Computed values

PET-OMAD-S+D3(BJ) (machine-learned potential) run on zinc-blende ZnS (F-43m) finished: volume = 19 Å³/atom; vs lab value: volume = 19.09 Å³/atom (diffraction)
r2SCAN run on titanium vanadium silicide TiVSi₄ (F222) finished: volume = 13 Å³/atom
PBE+D3(BJ) run on 2H-WSSe (P63mc) finished: volume = 19 Å³/atom
PET-OMAD-S (machine-learned potential) run on platinum silicide Pt₂Si (I4/mmm) (remark: doubtful) finished: volume = 15 Å³/atom; vs lab value: volume = 15.49 Å³/atom (diffraction)
PBEsol run on aluminum antimonide AlSb finished: volume = 29 Å³/atom; vs lab value: volume = 28.86 Å³/atom (diffraction)
MACE-MPA-0 (machine-learned potential) run on HfSiO₄ (Cmmm) finished: volume = 10 Å³/atom; vs lab value: HfSiO4 (I41/amd): volume = 10.73 Å³/atom (diffraction)
SevenNet-l3i5 (machine-learned potential) run on ordered Sc₀.₅Al₀.₅HfZrN (P3m1) finished: volume = 17 Å³/atom
r²SCAN+D3(BJ) run on Hg₂SO₄ (P2/c) finished: volume = 17 Å³/atom; vs lab value: volume = 16.61 Å³/atom (diffraction)
PET-OMAD-S (machine-learned potential) run on Cd3Zn2S3TeSe (P1) finished: volume = 25 Å³/atom
WC run on 2H-GaP finished: volume = 21 Å³/atom; vs lab value: GaP (F-43m): volume = 20.24 Å³/atom (diffraction)
PBEsol run on BN (F4̄3m) finished: volume = 6 Å³/atom; vs lab value: volume = 5.91 Å³/atom (diffraction)
PBE run on ScNbSi2 (Pmc21) finished: volume = 16 Å³/atom
vdW-DF-C09 run on CsKMg2F6 (Fm-3m) finished: volume = 14 Å³/atom
PBEsol run on natisite-type Li₂TiGeO₅ finished: volume = 11 Å³/atom
PBE+U+D3(BJ) run on copper indium fluoride CuInF₄ (C2/m) (remark: doubtful) finished: volume = 14 Å³/atom
SevenNet-l3i5 (machine-learned potential) run on barium tantalum sulfide BaTaS₃ (P6₃/mmc) finished: volume = 24 Å³/atom; vs lab value: volume = 23.31 Å³/atom (diffraction)
SevenNet-0 (machine-learned potential) run on potassium aluminum molybdenum oxide KAlMo₂O₈ (P3̄m1) finished: volume = 17 Å³/atom
PET-OMat-S (machine-learned potential) run on niobium boride Nb₃B₂ (P4/mbm) finished: volume = 13 Å³/atom
r2SCAN run on ordered Zr₀.₇₅Ti₀.₂₅GeSi (C222) finished: volume = 17 Å³/atom
PBEsol run on Lu-Zn compound Lu₂Zn₁₇ (R3̄m) finished: volume = 15 Å³/atom; vs lab value: volume = 15.85 Å³/atom (diffraction)
SevenNet-l3i5+D3(BJ) (machine-learned potential) run on wurtzite CdS finished: volume = 25 Å³/atom; vs lab value: volume = 25.12 Å³/atom (diffraction)
PBEsol run on cubic Mn3Ga (Fm-3m) (remark: not the ground state) finished: volume = 11 Å³/atom
PBE run on LuScTaNbO₈ (P2) finished: volume = 12 Å³/atom
MACE-MPA-0 (machine-learned potential) run on CaPbHfTiO₆ (Pm) finished: volume = 13 Å³/atom